Simulation summary

Task: estimate the HSE result for Mg3S2Te in P-3m1 (-3% uniaxial strain along [11-20]).
Answer: cell volume per atom 19.8 Å3/atom

Task: estimate the r2SCAN+D3(BJ) result for SbCl5 in P63/mmc (at 0.5 GPa).
Answer: cell volume per atom 29.5 Å3/atom
When SbCl5 (P63/mmc) at ambient pressure is measured, the volume is 32.43 Å³/atom (diffraction).

Task: estimate the PET-OMAD-S (machine-learned potential) result for Zn2Cd3STe4 in No. 8.
Answer: cell volume per atom 29.5 Å3/atom

Q: What does MACE-MPA-0 (machine-learned potential) give for Zn12FeMn3 in No. 229?
A: The cell volume per atom is 14.0 Å3/atom.

Q: What does r²SCAN give for Ni2Nb3TaSi4 in No. 8?
A: The cell volume per atom is 14.1 Å3/atom.

Q: What does GGA-PBEsol give for YTiCu6 in Pmm2?
A: The cell volume per atom is 14.0 Å3/atom.

Task: estimate the r²SCAN result for CoLa2MgC in No. 123 (at 4 gigapascals).
Answer: cell volume per atom 20.9 Å3/atom

Task: estimate the GGA-PBEsol result for PtCo3Ge4 in No. 12.
Answer: cell volume per atom 13.7 Å3/atom

Q: What does GGA-PBEsol give for Pd12Pt3Fe in No. 123 (at 2.5 gigapascals)?
A: The cell volume per atom is 14.3 Å3/atom.

Q: What does PET-OMAD-S+D3(BJ) (machine-learned potential) give for SbIn3S4Te2 in Cm (+0.8% uniaxial strain along [001])?
A: The cell volume per atom is 29.0 Å3/atom.

Q: What does GGA-PBEsol give for PbSn2MgTe4 in Pmm2?
A: The cell volume per atom is 30.6 Å3/atom.

Task: estimate the PET-OMAD-S (machine-learned potential) result for C15 Cr2Nb in No. 227 (at 3 gigapascals).
Answer: cell volume per atom 13.3 Å3/atom
In the lab, Cr2Nb (Fd-3m) at ambient pressure shows a volume of 14.13 Å³/atom (diffraction).

Q: What does LDA give for chalcopyrite AlAgS2?
A: The cell volume per atom is 20.1 Å3/atom.
Experiment gives it a volume of 20.80 Å³/atom (diffraction).

Task: estimate the GGA-PBEsol result for V3TiC3 in No. 160.
Answer: cell volume per atom 10.0 Å3/atom

Q: What does HSE give for MnAl6Sn2 in P-62m (remark: doubtful)?
A: The cell volume per atom is 18.9 Å3/atom.

Q: What does PET-OMAD-S (machine-learned potential) give for Zr4Te5S in No. 12 (-1.5% equibiaxial strain in (010))?
A: The cell volume per atom is 24.8 Å3/atom.

Q: What does PET-OMat-S (machine-learned potential) give for Ti5TaRu6 in Cmmm (-2% biaxial strain in the (100) plane)?
A: The cell volume per atom is 14.5 Å3/atom.

Task: estimate the PET-OMat-S (machine-learned potential) result for SnBa5S6 in No. 12 (+3% equibiaxial strain in (100)).
Answer: cell volume per atom 33.3 Å3/atom

Task: estimate the rVV10 result for C10H12N2 in No. 9 (at 0.5 gigapascals).
Answer: cell volume per atom 8.4 Å3/atom
As measured, C10H12N2 (Cc) at ambient pressure has a volume of 8.86 Å³/atom (100 K, diffraction).

Task: estimate the PET-OMat-S (machine-learned potential) result for MnMoF6 in P63/mmc.
Answer: cell volume per atom 14.4 Å3/atom

Q: What does GGA-PBEsol give for KCs3O8 in No. 5?
A: The cell volume per atom is 20.2 Å3/atom.

Q: What does MACE-MPA-0 (machine-learned potential) give for trirutile Ta2CoO6?
A: The cell volume per atom is 11.8 Å3/atom.
In experiments on it, the volume is 11.43 Å³/atom (diffraction).

Task: estimate the r²SCAN result for Ir4ScMg in No. 216 (-0.5% strain applied along the [111] axis).
Answer: cell volume per atom 16.4 Å3/atom

Task: estimate the GGA-PBEsol result for Rb2GeClBr5 in No. 107 (+0.8% equibiaxial strain in (001)).
Answer: cell volume per atom 31.1 Å3/atom

Task: estimate the MACE-MPA-0 (machine-learned potential) result for Al4OsLa in No. 51 (-1.2% equibiaxial strain in (010)).
Answer: cell volume per atom 18.9 Å3/atom

Q: What does PET-OMat-S (machine-learned potential) give for Al2GaCo in No. 63 (-2% equibiaxial strain in (010))?
A: The cell volume per atom is 14.0 Å3/atom.

Q: What does GGA-PBEsol give for Nb2SrO6 in No. 162 (-2.4% equibiaxial strain in (0001))?
A: The cell volume per atom is 13.9 Å3/atom.
As measured, unstrained Nb2SrO6 (P21/c) has a volume of 13.18 Å³/atom (diffraction).

Q: What does GGA-PBEsol give for Cu5CrAs in No. 123 (remark: not the ground state)?
A: The cell volume per atom is 13.4 Å3/atom.

Q: What does PET-OMat-S (machine-learned potential) give for CrMo2W2C5 in No. 8?
A: The cell volume per atom is 10.1 Å3/atom.

Task: estimate the MACE-MPA-0 (machine-learned potential) result for GaLu3O in No. 221.
Answer: cell volume per atom 19.8 Å3/atom

Task: estimate the BEEF-vdW result for L11 PtCo in R-3m.
Answer: cell volume per atom 13.8 Å3/atom
In experiments on PtCo (P4/mmm), the volume is 13.34 Å³/atom (diffraction).

Q: What does r²SCAN give for CuPtWNb in No. 25?
A: The cell volume per atom is 15.0 Å3/atom.